DFT results

According to r²SCAN, tetragonal GaAlSe2 [I4/mcm] (+1.5% equibiaxial strain in (001)) has a strain energy per atom of 1.704 meV/atom and a mean in-plane stress σ∥ (positive = tensile) of 0.878 GPa.

At the PET-OMAD-S (machine-learned potential) level, tetragonal Na4TeO5 [I4] (+0.5% equibiaxial strain in (110)) shows a strain energy per atom of 0.207 meV/atom and a mean in-plane stress σ∥ (positive = tensile) of 0.483 GPa.

According to r²SCAN, BaPd2Zn [Pmmn] has a crystallographic density Dx of 7.350 g/cm³, an average nearest-neighbour interatomic distance of 2.751 Å, a lattice parameter a of 4.390 Å, a lattice parameter b of 7.102 Å, a lattice parameter c of 6.023 Å and an average of the 6 shortest interatomic distances from the Zn site of 2.599 Å.

At the rVV10 level, ZrTiVSe6 [Cm] shows a total magnetic moment per atom of 0.13 μB/atom.

At the r²SCAN level, tetragonal CaZnSe2 [I-42d] shows an average volume per atom of 25.8 A^3/atom.

At the optPBE-vdW level, cubic Sc3Tl [Pm-3m] shows an incompressibility of 61 GPa.

According to GGA-PBEsol, tetragonal Ti3Mo5 [P4/mmm] (+2.4% equibiaxial strain in (110)) has an average volume per atom of 15.6 A^3/atom.

At the SCAN+rVV10 level, hexagonal NbWMo2Co12 [P-6m2] (remark: doubtful: it includes the strain energy of another functional's geometry) shows an E_form of 0.03 eV/atom.

At the LDA level, ScSbSe3 [P21/m] (-0.8% biaxial strain in the (001) plane) shows a computed energy band gap of 0.54 eV.

At the HSE level, orthorhombic TaSn2 [Fddd] shows a computed energy band gap of 0.00 eV.

According to GGA-PBEsol, monoclinic YNaGe2S4 [P2/m] has an E_form of -1.01 eV/atom.

At the SOGGA level, AlB2-type yttrium disilicide shows an average volume per atom of 18.4 A^3/atom. As measured, it has a volume of 17.53 Å³/atom (diffraction).